Compound  Symmetry  System  measured  Theory  Remark  Result
KNaNb2O6  R3m  -  -  DFT-PBEsol  doubtful  mh* (harmonic average over directions) 1.592 m₀
ordered Mg0.875Hg0.125O  R-3m, No. 166  -  -  DFT-HSE06  -  computed direct gap Eg,dir 2.677 eV
Cd4SnS5  I4/mmm, No. 139  at 2 GPa  -  PET-OMAD-S (machine-learned potential)  without LO-TO splitting  highest phonon wavenumber at q = 0 (without LO–TO splitting) 275 cm^-1
ZrIr2In  Pmmm, No. 47  -  -  DFT-HSE06  -  average volume per atom 17.1 Å3/atom
germanium phosphide (GeP)  R3m, No. 160  -  GeP (C2/m): volume 20.75 Å³/atom (90 K, diffraction)  optB88-vdW  -  average volume per atom 22.7 Å3/atom
InGaTe  P3m1  +2% uniaxial strain along [0001]  -  DFT (LDA)  -  density of states within about 0.2 eV of the Fermi energy 0.331 states/eV per atom; average Fermi velocity 8.271 10⁵ m/s; strain energy 0.831 meV per atom; uniaxial tensile stress (negative in compression) 0.617 GPa
WZrS2Se2  P3m1, No. 156  biaxial ε∥ = +0.8%, (0001) plane  -  BEEF-vdW  -  average volume per atom 23.5 Å3/atom
scheelite-type LuVO4  I41/a  at 5 GPa  -  DFT-r2SCAN  -  lowest optical phonon frequency at Γ (imaginary shown as negative) 119.1 cm^-1
ordered PbCdS1.5Te0.5  Pm, No. 6  uniaxial strain ∥ [010]: +1.5%  -  DFT-PBEsol  -  strain energy 0.707 meV per atom; uniaxial tensile stress (negative in compression) 0.513 GPa
InSnBr3  C2/m, No. 12  -  -  DFT-HSE06  -  computed band gap 2.53 eV
SrMgTl2  Fm-3m, No. 225  -  -  DFT-r2SCAN  -  formation energy -0.33 eV atom⁻¹
AgPtSb  F-43m, No. 216  -  -  DFT-r2SCAN  -  ρ_calc 11.21 g cm⁻³; average nearest-neighbor distance 2.734 Å; lattice parameter a 6.314 Å; average Ag-site bond length (4 nearest neighbors) 2.734 Å
RbAuTeSe2  C2/c, No. 15  -  -  DFT-r2SCAN  -  ρ_calc 5.722 g cm⁻³; average nearest-neighbor distance 2.667 Å; lattice parameter a 6.912 Å; lattice constant b 12.42 Å; cell length c 7.835 Å; lattice angle β of the conventional cell 101.4 deg
HfZr2Co3Ni3Ga3  Imm2, No. 44  -  -  DFT-PBEsol  -  Zr–neighbour distance averaged over the 8 closest atoms 2.601 Å
RbAlSbH  R3m, No. 160  -  -  DFT-HSE06  -  computed direct gap Eg,dir 2.483 eV
InAl4As2P3  R3m  -  -  TASK  -  computed band gap 2.19 eV